Task: estimate the DFT (PBEsol) result for GaP3 (R-3m).
Answer: volume 17.0 Å³ per atom

Q: What does PBEsol+DMFT give for BaNi₄O₈ (R3̄m)?
A: The largest lasting moment of a d shell in the paramagnet is 1.729 μB and the largest instantaneous moment of a d shell is 1.809 μB.

Task: estimate the DFT (PBEsol) result for ordered Na₀.₅Li₀.₅AlSe₂ (I4̄).
Answer: elastic constant C13 30.90 GPa, elastic constant C33 31.78 GPa, elastic constant C44 20.10 GPa, Poisson's ratio (Hill average) 0.345, longitudinal speed of sound in a polycrystal 3.835 km/s and transverse speed of sound in a polycrystal 1.864 km/s

Q: What does PET-OMAD-S (machine-learned potential) give for Sr₃Bi₂O₈ (R3̄m)?
A: The lowest optical phonon at the zone centre (negative if imaginary) is -131.6 cm⁻¹.

Task: estimate the SOGGA11 result for CuBiTiS₄ (Imma) (fixed CuBiHfS₄ cell).
Answer: density of states within about 0.4 eV of the Fermi level 0.209 states/eV per atom

Q: What does r2SCAN meta-GGA give for W₂Re (Cmmm) (remark: without LO-TO splitting)?
A: The highest zone-center phonon frequency is 208 cm⁻¹.

Q: What does DFT (PBEsol) give for LiKHgTe (F-43m) (remark: without LO-TO splitting)?
A: The highest zone-center phonon frequency is 159 cm⁻¹.

Task: estimate the PET-OMat-S (machine-learned potential) result for LiTaOsSn (F-43m).
Answer: lowest optical phonon at the zone centre (negative if imaginary) 148.2 cm⁻¹, mean lattice thermal conductivity at 300 K 18.09 W/(m K) and mean lattice thermal conductivity at 300 K with a single isotope of each element 18.85 W/(m K)

As measured, Ga2SeTe2 (defect zincblende, vacancies without long-range order, F-43m) at ambient pressure has a band gap of 1.27 eV (optical transmission and reflectance).
Q: What does HLE17 give for Ga₂SeTe₂ (Imm2) (pressure: 2 GPa)?
A: The computed smallest direct gap is 1.473 eV.

As measured, unstrained CuBS2 (I-42d) has a band gap of 3.61 eV (powder, UV-Vis diffuse reflectance).
Q: What does SCAN give for chalcopyrite CuBS₂ ([110] axis strained uniaxially by -0.5%)?
A: The computed smallest direct gap is 2.000 eV.

Task: estimate the HSE06 hybrid DFT result for MgY₂ZrN₄ (I4̄2m).
Answer: computed band gap 2.95 eV

Task: estimate the vdW-DF2 result for Cs₂HgSe (Fm3̄m).
Answer: Poisson's ratio (Hill average) 0.332, longitudinal speed of sound in a polycrystal 2.282 km/s, transverse speed of sound in a polycrystal 1.145 km/s and elastic Debye temperature 109.2 K